Computed values

* KIrS2 (space group R3m), -1.5% uniaxial strain parallel to [0001]: PET-OMAD-S+D3(BJ) (machine-learned potential) volume 18.8 Å³ per atom
* BaCu2GeS3Se (space group P1): AM05 calculated band gap 0.83 eV
* K4SiGeSb4 (space group I222): DFT-PBEsol (remark: without LO-TO splitting) top optical phonon 331 cm⁻¹
* Ba4Hf3O10 (space group I4/mmm), +2.25% shear strain between [100] and [001]: PET-OMat-S (machine-learned potential) (remark: without LO-TO splitting) top optical phonon 682 cm⁻¹
* WV (space group Fd-3m): HSE03 calculated band gap 0.00 eV
* Y2AlSi2 (space group Immm): AM05 volume 19.8 Å³ per atom [experimental value: volume = 20.17 Å³/atom (diffraction)]
* AtCl3 (space group Cmc21): r²SCAN+D3(BJ) lowest optical phonon at the zone centre (negative if imaginary) 30.31 cm⁻¹
* W3Rh5 (space group Amm2): r²SCAN+SOC (remark: doubtful: the average over energy may be far from the value at the Fermi level itself, and can even change the other way) density of states within about 0.2 eV of the Fermi level 0.782 states/eV per atom
* MgIn2Hf3Ir6 (space group Immm): DFT-PBEsol bulk modulus 215 GPa
* ScFeO3 (space group Amm2), on the lattice of TiFeO3: hybrid DFT (HSE06) (remark: doubtful) calculated band gap 2.31 eV
* Co7Al (space group Fm-3m): PET-OMat-S (machine-learned potential) energy of formation -0.07 eV per atom
* Cd3In2GaP3Se3 (space group Cm): HISS+SOC calculated band gap 1.80 eV
* InAlSb2 (space group P-4m2): PET-OMAD-S (machine-learned potential) (remark: without LO-TO splitting) top optical phonon 315 cm⁻¹
* ScPdZn (space group Cmcm): HSE12 density of states within about 0.2 eV of the Fermi level 0.404 states/eV per atom
* KLiMgTe2 (space group P3m1): SCAN0 volume 31.1 Å³ per atom
* PtPd (space group P63/mmc): DFT (r2SCAN) resistivity at 300 K 16.8 μΩ cm
* Sr2MnZnO2Se2 (space group Cm), in the unit cell of Sr2MnZnO2S2: hybrid DFT (HSE06) calculated band gap 3.03 eV
* LaCoH6 (space group R-3m): DFT (LDA) shear modulus (Hill average) 53.40 GPa, Young's modulus (Hill average) 131.6 GPa, elastic constant C11 172.2 GPa, elastic constant C12 44.61 GPa, elastic constant C13 45.91 GPa
* SrO2 (strontium dioxide) (space group Cmcm): DFT (r2SCAN) lowest optical phonon at the zone centre (negative if imaginary) 94.01 cm⁻¹
* Ta3Si4 (space group I4/mmm): DFT-PBEsol density of states within about 0.2 eV of the Fermi level 0.412 states/eV per atom, shear modulus (Hill average) 132.7 GPa, Young's modulus (Hill average) 324.3 GPa, elastic constant C11 295.5 GPa, elastic constant C12 127.8 GPa, elastic constant C13 129.9 GPa
* Pt2ZrS3Se3 (space group P3m1), pressurized to 2 GPa: r²SCAN+D3(BJ) volume 20.1 Å³ per atom
* YScIn2N4 (space group P2/m): TM calculated smallest direct gap 2.107 eV
* NbNi5 (space group Cmmm): HSE03 calculated band gap 0.00 eV
* Rb2NaAgTiS4 (space group C222): MACE-MPA-0+D3(BJ) (machine-learned potential) bulk modulus 23 GPa